Computed values

crystal; symmetry; case; method; remark; result; expt.
InCu3; P-6m2; -; HSE; -; computed electronic band gap 0.00 eV; -
InGa2N3; Imm2; -; HSE; -; computed electronic band gap 1.90 eV; -
MoF2Cl2; P2/c; at p = 4.5 GPa; r²SCAN; doubtful: differences from other cells or methods may come from unequal k-meshes, smearings or other settings; maximum local spin moment 1.173 μ_B; -
ordered Hf0.75Zr0.25O2; P-4m2; (100) plane strained biaxially by -0.75%; HSE; -; computed min. direct gap 6.024 eV; -
α-titanium; P6_3/mmc; -; PET-OMAD-S (machine-learned potential); -; "Hill shear modulus 47.73 GPa; aggregate Young's modulus Y (VRH) 124.9 GPa; C11 174.6 GPa; C12 79.09 GPa; C13 68.97 GPa; C33 195.8 GPa"; shear modulus 44 GPa, Young's modulus 116 GPa (hcp), C11 160 GPa (experimental value quoted from Landolt-Börnstein), C12 92 GPa (α, hexagonal close-packed, single crystal, 298 K, adiabatic), C13 69 GPa (hcp alpha, single crystal, ultrasonic), C33 180.7 GPa (single crystal)
Sc2Mn2CoNi3; Fmmm; -; GGA-PBEsol; doubtful: it relaxed to a cell whose proportions differ from the given one's by over 8%; lowest optical phonon frequency at Γ (imaginary shown as negative) 50.21 cm⁻¹; -
CdBiO2I; I4mm; -; GGA-PBEsol; -; lowest optical phonon frequency at Γ (imaginary shown as negative) 19.31 cm⁻¹; -
Ir2Si; Fm-3m; -; r²SCAN; -; "C44 41.36 GPa; Poisson's ratio (Hill) 0.379; speed of sound (longitudinal, polycrystalline) 4.921 km/s; aggregate shear-wave velocity VS 2.173 km/s; Debye temperature from elastic wave velocities 297.5 K"; -
HfTaIr4Zn2; P4/mmm; -; r2SCAN+SOC; -; density of states within about 0.2 eV of the Fermi energy 0.272 states/eV per atom; -
Ba2Bi3; C2/m; -; optB86b-vdW; -; density of states within about 0.4 eV of the Fermi energy 0.430 states/eV per atom; -
Sc6Al2O; Fm-3m; -; r²SCAN; -; resistivity ρ at 300 K 63.4 μΩ cm; -
YHfGe; P4/nmm; -; HSE; -; B0 92 GPa; -
Ga3PO7; R3m; -; r2SCAN+D4; -; E_f -2.26 eV per atom; -
rock-salt magnesium selenide; -; -; HSE; doubtful: it includes the strain energy of another functional's geometry; energy relative to zinc blende 13.52 meV atom⁻¹; -
GaAsS4; I-4; at p = 4.5 GPa; AM05; -; mean atomic volume 20.4 A^3/atom; -
Cd2HgZn3S6; P3m1; (10-10) plane strained biaxially by -1%; GGA-PBEsol; -; "energy relative to the unstrained structure 1.451 meV atom⁻¹; average in-plane stress (tensile positive) -1.057 GPa"; -